{"formula": "Ta2O5 (ditantalum pentoxide)", "sg": "I4/mmm", "xc": "HSE06@PBE", "computed direct gap E_g,dir [eV]": 3.456, "lab value": "Ta2O5 (Amm2): band gap = 4.0 eV (powder, diffuse reflectance)"}